DFT results

PBE gives HfV₃Mn₁₂ [Pmm2] an average volume per atom of 12.3 Å³ per atom.

SevenNet-0 (machine-learned potential) predicts that MnFeTi₄O₈ [F-43m] (-1% biaxial strain in the (001) plane) has an average volume per atom of 11.3 Å³ per atom.

WC predicts that YNiC2 [Amm2] has an average volume per atom of 11.9 Å³ per atom.

PBEsol gives Nb3WO8 [Cmmm] (at 9 GPa) an average volume per atom of 11.1 Å³ per atom.

PBEsol gives AsTe [Fm-3m] (+0.5% biaxial strain in the (111) plane) an average volume per atom of 24.9 Å³ per atom.

Measurements on Pb2SO5 (C2/m) find a volume of 15.39 Å³/atom (diffraction). SCAN gives Pb₂SO₅ [C2/m] an average volume per atom of 15.3 Å³ per atom.

PBE predicts that Nb₄AlC₃ MAX phase has an average volume per atom of 13.0 Å³ per atom.

CHGNet 0.3.0 (machine-learned potential) predicts that WMoGeSi₃ [Amm2] (-0.75% uniaxial strain along [010]) has an average volume per atom of 14.1 Å³ per atom.

r²SCAN gives SrCu₂As₂ [P-3m1] an average volume per atom of 20.6 Å³ per atom.

Experiment gives unstrained MnSe (P63mc) a volume of 24.70 Å³/atom (diffraction). LDA predicts that NiAs-type MnSe [P6₃/mmc] (-1% biaxial strain in the (0001) plane) has an average volume per atom of 17.1 Å³ per atom.

PBE gives InGaTe3 [P63/mmc] an average volume per atom of 33.2 Å³ per atom.

PBEsol gives HfZr2Cr [Pmmm] (-2% biaxial strain in the (010) plane) an average volume per atom of 18.9 Å³ per atom.

r²SCAN predicts that IrNi5Cu2Al8 [Cmmm] (+1% biaxial strain in the (001) plane) has an average volume per atom of 12.4 Å³ per atom.

In the lab, unstrained Rb2SnI6 (Fm-3m) shows a volume of 43.36 Å³/atom (diffraction). PET-MAD-S 1.6 (machine-learned potential) predicts that Rb2SnI6 [Fm-3m] (-1.2% biaxial strain in the (001) plane) has an average volume per atom of 43.0 Å³ per atom.

In experiments on NiSb (P63/mmc), the volume is 17.28 Å³/atom (diffraction). MACE-MPA-0 (machine-learned potential) gives NiSb [Fm-3m] an average volume per atom of 18.5 Å³ per atom.

PBEsol predicts that Ca2SO [P4/mmm] has an average volume per atom of 18.4 Å³ per atom.

MACE-MPA-0 (machine-learned potential) predicts that ScNbC₂ [R-3m] (-1% biaxial strain in the (0001) plane) has an average volume per atom of 11.8 Å³ per atom.

LDA predicts that GeSi₂ [Imm2] (at 0.5 GPa) has an average volume per atom of 20.1 Å³ per atom.

In the lab, GeO2 (P42/mnm) shows a volume of 9.26 Å³/atom (diffraction). LDA gives α-cristobalite GeO₂ [P4₁2₁2] an average volume per atom of 13.7 Å³ per atom.

PBE gives ordered Ge₀.₇₅Sn₀.₂₅ [R3m] (+3% uniaxial strain along [11-20]) an average volume per atom of 27.4 Å³ per atom.

MACE-MPA-0+D3(BJ) (machine-learned potential) predicts that YScN₂ [P-4m2] has an average volume per atom of 16.1 Å³ per atom.

PET-MAD-S 1.6 (machine-learned potential) predicts that HfMoO₅ [I4mm] has an average volume per atom of 19.0 Å³ per atom.

PET-OMAD-S+D3(BJ) (machine-learned potential) gives InGaAl₂N₄ [Pm] (+0.75% uniaxial strain along [100]) an average volume per atom of 11.7 Å³ per atom.

Measurements on TaS2 (Fmm2) find a volume of 35.06 Å³/atom (diffraction). PBE+D3(BJ) predicts that 1T-TaS2 [P-3m1] has an average volume per atom of 18.5 Å³ per atom.

PBE predicts that TaVC [P3m1] has an average volume per atom of 12.6 Å³ per atom.

In experiments on unstrained CaPd5 (P6/mmm), the volume is 16.15 Å³/atom (diffraction). PBEsol predicts that CaPd₅ [P6/mmm] (-1.6% biaxial strain in the (0001) plane) has an average volume per atom of 17.1 Å³ per atom.

MACE-MPA-0+D3(BJ) (machine-learned potential) gives BaCaHfSnO6 [F-43m] an average volume per atom of 13.9 Å³ per atom.

GFN1-xTB (tight binding) predicts that CoNi₂Si₆ [Immm] has an average volume per atom of 14.4 Å³ per atom.

PBEsol predicts that InGa₂N₂As [P3m1] (-1% biaxial strain in the (11-20) plane) has an average volume per atom of 16.1 Å³ per atom.

PBE+U gives Sr₆Pr₂Fe₄O₁₅ [C2] an average volume per atom of 16.5 Å³ per atom.

MACE-MPA-0 (machine-learned potential) gives InGaTeSe [Ima2] (+2% uniaxial strain along [100]) an average volume per atom of 29.7 Å³ per atom.

GFN1-xTB (tight binding) gives TaWMo₂Se₈ [Cm] an average volume per atom of 19.1 Å³ per atom.